DFT-r2SCAN gives FeVO3 (space group Pnma) a volume of 11 Å³ per atom. DFT-PBE gives LiMnSe2 (space group P-6m2) a volume of 22 Å³ per atom. DFT-PBEsol predicts that low-temperature 4H-SrMnO3 has a volume of 11 Å³ per atom. Experimentally, SrMnO3 (P63/mmc) has a volume of 11.64 Å³/atom (diffraction). DFT-PBE predicts that NaCd4Bi3 (space group R-3m) has a volume of 32 Å³ per atom. r2SCAN+rVV10 predicts that Li2InAlSe4 (space group Pc) has a volume of 24 Å³ per atom. r2SCAN+rVV10 predicts that 1T-MnO2 (space group P-3m1) has a volume of 10 Å³ per atom. In the lab, MnO2 (P42/mnm) shows a volume of 9.24 Å³/atom (diffraction). r2SCAN+U gives V12O29(O2) (space group Pm) a volume of 13 Å³ per atom. r2SCAN+rVV10 predicts that vacancy-ordered double perovskite Cs2PtBr6 (space group Fm-3m) has a volume of 33 Å³ per atom. DFT-r2SCAN gives Gd3Pd2Au7 (space group P4/mmm) a volume of 20 Å³ per atom. DFT-r2SCAN gives NaLiEu2As2 (space group Ibam) a volume of 24 Å³ per atom. DFT-r2SCAN gives ScFe6Pt6 (space group C2/m) a volume of 14 Å³ per atom. DFT-r2SCAN predicts that K2SiTe3 (space group C2/m) has a volume of 39 Å³ per atom. DFT-PBE predicts that SrCrHO2 (space group Pmma) has a volume of 11 Å³ per atom. DFT-r2SCAN predicts that Cu2TcO4Cl3 (space group C2) has a volume of 22 Å³ per atom. DFT-r2SCAN gives BaMn2H6 (space group P6/mmm) a volume of 11 Å³ per atom. DFT-r2SCAN predicts that Cu4AsTe3 (space group Cmm2) has a volume of 22 Å³ per atom.